{"formula": "Cs2PtH2", "sg": "I4/mmm, No. 139", "xc": "evGW@r2SCAN", "calculated energy band gap [eV]": 3.07}
{"formula": "AlB2N2P", "sg": "I-4m2, No. 119", "case": "uniaxial [001] strain of -1.5%", "xc": "DD-RSH-CAM", "calculated energy band gap [eV]": 2.26}
{"formula": "BSi2As", "sg": "I-42d, No. 122", "case": "biaxial ε∥ = +1.5%, (001) plane", "xc": "SOGGA", "calculated energy band gap [eV]": 0.00}
{"formula": "ordered Sn0.25Si0.75", "sg": "R3m, No. 160", "case": "using the GeSi3 cell parameters", "xc": "PBEsol", "calculated energy band gap [eV]": 0.00}
{"formula": "Zn2As2O7", "sg": "C2/m", "case": "on the lattice of Mn2As2O7", "xc": "HSE06", "calculated energy band gap [eV]": 3.98}
{"formula": "IBr3", "sg": "P-1, No. 2", "case": "1 GPa", "xc": "rVV10", "calculated energy band gap [eV]": 0.59}
{"formula": "Rb2LiAlH6", "sg": "P-3m1", "xc": "r²SCAN", "calculated energy band gap [eV]": 3.07}
{"formula": "RbPbIrH6", "sg": "F-43m", "xc": "LDA", "calculated energy band gap [eV]": 1.85}
{"formula": "NaCaAt3", "sg": "P63/mmc", "xc": "r²SCAN", "calculated energy band gap [eV]": 2.23}
{"formula": "Al5N2P2As", "sg": "R3m, No. 160", "case": "uniaxial [1-100] strain of -1%", "xc": "HSE06", "calculated energy band gap [eV]": 0.00}
{"formula": "cinnabar-type CdTe", "case": "uniaxial [1-100] strain of +0.5%", "xc": "DD-RSH-CAM", "calculated energy band gap [eV]": 0.98, "lab value": "unstrained CdTe (F-43m): band gap = 1.45 eV (298 K)"}
{"formula": "Ta3W2Co", "sg": "P4/mmm, No. 123", "case": "using the Ta3W2Mo cell parameters", "xc": "HSE06", "calculated energy band gap [eV]": 0.00}
{"formula": "rock-salt AlN", "case": "20 GPa", "xc": "MGGAC", "calculated energy band gap [eV]": 6.31, "lab value": "AlN (wurtzite, P63mc) at ambient pressure: band gap = 6.23 eV"}
{"formula": "AlB4N5", "sg": "R3m", "case": "at 10 GPa", "xc": "LAK", "calculated energy band gap [eV]": 3.78}
{"formula": "LaNbO4", "sg": "I4_1/a, No. 88", "case": "uniaxial [001] strain of +1.5%", "xc": "GW (G₀W₀@HSE06)", "calculated energy band gap [eV]": 6.57, "lab value": "unstrained LaNbO4 (monoclinic fergusonite, C2/c): band gap = 4.35 eV (powder, UV-vis diffuse reflectance)"}
{"formula": "AgInGa2", "sg": "Pmm2", "xc": "v2-sregTM", "calculated energy band gap [eV]": 0.00}